{"compound": "scheelite-type CaSeO4", "method": "DFT-PBEsol", "atomic volume [A^3/atom]": 12.3}
{"compound": "Nb2S5", "space_group": "I4/mmm", "method": "DFT-PBE", "remark": "without LO-TO splitting", "maximum zone-center phonon frequency (no LO-TO splitting) [1/cm]": 501}
{"compound": "Au2SnTe3", "space_group": "Imm2", "method": "PET-MAD-S 1.6 (machine-learned potential)", "formation energy [eV/atom]": -0.08}
{"compound": "Zn4TeSeS2", "space_group": "Cm", "method": "revPBE", "remark": "doubtful", "reciprocal of the direction-averaged inverse hole effective mass [mₑ]": 0.316}
{"compound": "CoNi2Cu", "space_group": "R3m", "method": "MACE-MPA-0 (machine-learned potential)", "remark": "without LO-TO splitting", "maximum zone-center phonon frequency (no LO-TO splitting) [1/cm]": 271}
{"compound": "GaAlP2", "space_group": "R3m", "method": "DFT (LDA)", "atomic volume [A^3/atom]": 19.9}
{"compound": "ZrTiO4", "space_group": "Cmmm", "method": "HSE03", "calculated electronic band gap [eV]": 3.35, "expt.": "ZrTiO4 (alloy, Pbcn): band gap = 3.65 eV (diffuse reflectance at room temperature)"}
{"compound": "Tm3Cr11C4", "space_group": "Cmmm", "method": "DFT-PBE", "formation energy [eV/atom]": 0.06}
{"compound": "Si5C2Ge3", "space_group": "I-4m2", "system": "+2% biaxial strain in the (001) plane", "method": "DFT-PBE", "unit cell dimension a [Å]": 3.642, "c-axis lattice parameter [Å]": 25.61, "calculated density [g/cm^3]": 3.737, "average nearest-neighbour interatomic distance [Å]": 2.178, "min. Si–1NN distance [Å]": 2.068, "maximum first-shell Si–neighbour separation r_max [Å]": 2.340}
{"compound": "La2TaSbO8", "space_group": "Cm", "method": "DFT-PBEsol", "unit cell dimension a [Å]": 14.64, "unit cell dimension b [Å]": 3.959, "c-axis lattice parameter [Å]": 5.594, "calculated density [g/cm^3]": 7.258, "average nearest-neighbour interatomic distance [Å]": 2.027, "lattice angle β of the conventional cell [deg]": 90.29}
{"compound": "HfZr2GeO8", "space_group": "Cm", "method": "DFT-PBE", "formation energy [eV/atom]": -2.94}
{"compound": "ZrSiC2", "space_group": "Pm", "method": "DFT-r2SCAN", "formation energy [eV/atom]": -0.25}
{"compound": "Ta3Nb2Ru5", "space_group": "P4/mmm", "system": "-3% biaxial strain in the (110) plane", "method": "DFT (LDA)", "calculated electronic band gap [eV]": 0.00}
{"compound": "Pb2CaMoO6", "space_group": "Fm-3m", "method": "DFT-PBEsol", "remark": "doubtful", "reciprocal of the direction-averaged inverse hole effective mass [mₑ]": 1.890}
{"compound": "InAl6", "space_group": "C2/m", "method": "DFT-PBEsol", "calculated electronic band gap [eV]": 0.00}
{"compound": "B4AlSbAs4", "space_group": "Cm", "system": "+3% shear strain between [010] and [001]", "method": "WC", "reciprocal of the direction-averaged inverse hole effective mass [mₑ]": 0.241}